Calculated properties

Formula, Symmetry, expt., Method, Remark, ΔH_f [eV per atom]
monoclinic PbMgP₂O₈, C2/m, -, r2SCAN meta-GGA, -, -2.2
tetragonal AgCs₂Cl₇, I4/mmm, -, PET-MAD-S 1.6+D3(BJ) (machine-learned potential), -, -1.2
211 MAX phase AlV₂C, -, "formation enthalpy -188 kJ/mol (give or take 0.037, at 298 K, from a reaction's equilibrium temperature)", HSE06 hybrid DFT, doubtful: it includes the strain energy of another functional's geometry, -0.6
rhombohedral MgGe₂, R3̄m, -, DFT-LDA, -, -0.1
triclinic Hg₃Sb₂Cl₂, P1̄, -, rVV10, -, -0.3
orthorhombic RhTa, Pmma, -, HSE06 hybrid DFT, -, -0.6
Li5HF4, R-3m, -, DFT-LDA, doubtful: it includes the strain energy of another functional's geometry, -2.7
AlB2P2Sb, P3m1, -, r2SCAN+D4, doubtful: it includes the strain energy of another functional's geometry, -0.1